DFT results

With GGA-PBEsol, we obtain for RuCu2 [P-3m1] an electronic DOS in a window of about ±0.2 eV centered on the Fermi energy of 0.825 states/eV per atom, a mean carrier speed at the Fermi energy of 4.342 10⁵ m/s, an isotropically averaged Drude plasma energy of 6.859 eV, a basal-plane Drude plasma energy ħω_p of 7.394 eV, an ω_p ∥ c of 5.637 eV and a direction-averaged ρλ of 6.043 10⁻¹⁶ Ω m².
With PBEsol+D3(BJ), we obtain for cubic ZnS (-2% [001] uniaxial strain) a volume per atom of 18.6 Å³ per atom. Experiment gives unstrained ZnS (F-43m) a volume of 19.84 Å³/atom (diffraction).
Calculations on Cd₂Be₃STe₄ [No. 160] with r2SCAN0 yield a theoretical band gap of 2.27 eV.
Calculations on CdLa3O [Pm-3m] with HSE06 (remark: without LO-TO splitting) yield an ω_max(Γ) of 338 1/cm.